First-principles data

Formula  Space group  System  Theory  Remark  Maximum zone-center phonon frequency (no LO-TO splitting) [cm⁻¹]  experiment
Ga2Al3Sb2As3  Cm  -  PET-OMat-S (machine-learned potential)  without LO-TO splitting  341  -
rhombohedral InCu3O2  R-3m, rhombohedral  +1.2% biaxial strain in the (0001) plane  PBEsol  without LO-TO splitting  619  -
HfTa3C4  Pm-3m  -  PBE  without LO-TO splitting  657  -
tetragonal BaZrAl6  P4/mmm, tetragonal  -  PET-OMat-S (machine-learned potential)  without LO-TO splitting  265  -
rhombohedral ZrSi4C5  R3m, rhombohedral  -  PET-OMAD-S+D3(BJ) (machine-learned potential)  without LO-TO splitting  893  -
hexagonal BeSc2P2Se  P-6m2, hexagonal  -  r²SCAN  without LO-TO splitting  922  -
PbSi3  R3m  on the lattice of SnSi3  LDA  without LO-TO splitting  482  -
tetragonal LaSi2TaO8  I-4m2, tetragonal  -  SevenNet-0+D3(BJ) (machine-learned potential)  without LO-TO splitting  1034  -
hexagonal KYAg10  P6/mmm, hexagonal  -  PET-OMAD-S (machine-learned potential)  without LO-TO splitting  231  -
PtCo2Ni  P4/mmm  -  MACE-MPA-0 (machine-learned potential)  without LO-TO splitting  218  -
trigonal LiZnAlF6  P312, trigonal  -  PW91  without LO-TO splitting  539  -
hexagonal Cs3Cl2Br  P-6m2, hexagonal  -  PBE+D3(BJ)  without LO-TO splitting  150  -
cubic CaCl2  Fm-3m, cubic  +2% biaxial strain in the (001) plane  AM05  without LO-TO splitting  192  -
trigonal IrCu2  P-3m1, trigonal  -3% biaxial strain in the (0001) plane  CHGNet 0.3.0 (machine-learned potential)  without LO-TO splitting  207  -
monoclinic K2WO4  C2/m, monoclinic  +1.6% biaxial strain in the (001) plane, other dimensions held  PBEsol  without LO-TO splitting  920  unstrained K2WO4 (C2/m): highest zone-centre phonon = 927 cm⁻¹ (powder, Raman spectroscopy)
NaCl-type SrO  -  -  SevenNet-0+D3(BJ) (machine-learned potential)  without LO-TO splitting  212  highest zone-centre phonon = 224.2 cm⁻¹ (TO mode)